Calculated properties

Within GFN1-xTB (tight binding), Al1 As4 B3 [Imm2] (remark: doubtful: it relaxed to a cell whose proportions differ from the given one's by over 8%) is found to have a volume of 16.7 Å³/atom. Al1 Ga1 N6 Sc4 [C2] was studied in PBEsol (remark: doubtful: it includes the strain energy of another functional's geometry), where its formation energy equals -1.58 eV/atom. Ni1 V2 [Fm-3m] was studied in SevenNet-0 (machine-learned potential), where its volume equals 14.3 Å³/atom. Within PBE, Ni1 Sn2 Zn1 [P-3m1] (under biaxial strain of -1% in the (0001) plane) is found to have a lattice constant a of 4.199 Å, a lattice constant c of 5.103 Å, a density of 7.705 g/cm³, a mean distance to the nearest neighbour of 2.599 Å, a shortest distance from Ni to its first shell of neighbours of 2.551 Å and a longest distance from Ni to its first shell of neighbours of 2.647 Å. Within HSE06@PBE, Hf2 O6 Pb1 Sn1 [Amm2] is found to have a calculated band gap of 3.28 eV. Cd1 Nb1 [Pmma] (under biaxial strain of -0.5% in the (001) plane) was studied in PBEsol, where its volume equals 18.4 Å³/atom. Fe1 Ni1 [R-3m] (keeping the FePd lattice) was studied in PBEsol, where its net magnetic moment equals 1.78 μB/atom. When unstrained Fe0.5Ni0.5 (alloy, Fm-3m) is measured, the saturation moment per atom is 1.69 μB (experimental value quoted from Swartzendruber et al.). Pb1 S1 [P6₃/mmc] (initial structure: NiAs type) was studied in rev-vdW-DF2, where its shear modulus (Hill average) equals 25.79 GPa, its Young's modulus (Hill average) equals 66.84 GPa, its energy relative to the rocksalt structure equals 65.45 meV/atom, its Poisson's ratio (Hill average) equals 0.296, its longitudinal speed of sound in a polycrystal equals 3.463 km/s and its transverse speed of sound in a polycrystal equals 1.865 km/s. Measurements on Pb1 S1 (Fm-3m) find a shear modulus of 31.9 GPa (295 K, Voigt-Reuss-Hill average of measured elastic constants) and a Poisson's ratio of 0.27 (295 K, Voigt-Reuss-Hill average of measured elastic constants). Measurements on Pb1 S1 (NaCl type, Fm-3m) find a longitudinal speed of sound of 3460 m/s, or 3.46 km/s and a transverse speed of sound of 1910 m/s. Measurements on Pb1 S1 (galena, Fm-3m) find a Young's modulus of 83.3 GPa (isotropic mean value for mineral).